How well do first-principles methods describe LiPd2Pb (Fm-3m)?

Volume: calculated: rSCAN 16.7 Å³/atom; r²SCAN 16.63 Å³/atom; AM05 16.17 Å³/atom; optB88-vdW 17.74 Å³/atom; PET-OMAD-S (machine-learned potential) 16.29 Å³/atom; PBEsol 16.24 Å³/atom; PBE 17.13 Å³/atom | lab: 16.26 Å³/atom (diffraction)
Lattice constant a: calculated: PBEsol 6.381 Å; r²SCAN 6.434 Å | lab: 6.38 Å (cubic, X-ray diffraction); 6.384 Å (diffraction)